Calculated properties

| Compound | Symmetry | System | Functional | V/N [Å³ per atom] | observed |
|---|---|---|---|---|---|
| TiMoGe | Pnma, orthorhombic | pressurized to 5 GPa | r²SCAN | 15 | - |
| cubic perovskite LaTiO₃ | - | - | GGA-PBEsol | 12 | volume = 12.05 Å³/atom (diffraction) |
| Ni₃Au₂Zn₃ | P-4m2, tetragonal | - | GGA-PBEsol | 13 | - |
| C6Cl6 | P21/c | - | r2SCAN+D3(BJ) | 19 | - |
| C₁₀H₂I₂O₂S₂ | P2₁/c, monoclinic | pressurized to 1.5 GPa | rVV10 | 15 | C10H2I2O2S2 (P21/c) at ambient pressure: volume = 16.37 Å³/atom (93 K, diffraction) |
| Nb5MoSn2 | P-4m2 | -2% biaxial strain in the (001) plane | r²SCAN | 18 | - |
| Mg2SbAs3 | Cmc21 | at 1 GPa | r²SCAN | 27 | - |
| Ga₅AsSb₄ | I-4, tetragonal | +1.5% isotropic strain within the (110) plane | HSE | 28 | - |